Calculated properties

When In2S3 (I41/amd) is measured, the density is 4.63 g/cm³ and the bulk modulus is 63 GPa (powder, high-pressure X-ray diffraction).
Task: estimate the DFT (r2SCAN) result for In₂S₃ (space group C2/m).
Answer: shear modulus G 22.4 GPa, Young's modulus 59.8 GPa, Poisson's ratio σ 0.34, theoretical density 4.52 g cm⁻³, bulk modulus of elasticity 60.2 GPa and universal anisotropy index (5G_V/G_R + K_V/K_R − 6) 1.6

Task: estimate the DFT (r2SCAN) result for InO₈Se₂V (space group Pm).
Answer: 5s-projected electron count per In site in the occupied bands 0.5, normalized first moment of the occupied In 5s projected density of states about the VBM -5.61 eV, 5p-projected electron count per In site in the occupied bands 0.8, normalized first moment of the occupied In 5p projected density of states about the VBM -4.05 eV, 3d-projected electron count per V site in the occupied bands 2.9 and normalized first moment of the occupied V 3d projected density of states about the VBM -3.17 eV